DFT results

DFT-r2SCAN predicts that SmGaSb₂ (samarium gallium antimonide) (space group No. 20) has a formation energy per atom of -0.75 eV/atom.
DFT-PBE predicts that LuOs2 (space group Fd-3m) has a formation energy per atom of -0.29 eV/atom.
DFT-HSE06 predicts that GeTe (space group No. 62) has a calculated direct gap E_g^dir of 0.82 eV.
DFT-r2SCAN gives Cs₂As₃ (cesium arsenide) (space group No. 69) a net magnetization of 0.00 μB/atom.
DFT-r2SCAN gives intermetallic CsPb₃ (space group No. 225) a volume of 49.1 Å3/atom.
DFT-PBEsol gives Ta₈HgSe (tantalum mercury selenide) (space group No. 99) (compare: mixture) a volume calculated with the PBEsol functional of 18.29 Å3/atom and an E_f (PBEsol) of -0.071 eV/atom.
r2SCAN+U gives Cr₂O₅ (chromium oxide) (space group No. 12) a net magnetization of 0.00 μB/atom.
HSE06 with spin-orbit coupling predicts that RbAuCl₄ (rubidium gold chloride) (space group No. 15) has a calculated energy band gap of 3.16 eV. When it is measured, the optical gap is 2.37 eV (layered ABX4 type, monoclinic, powder absorption spectroscopy).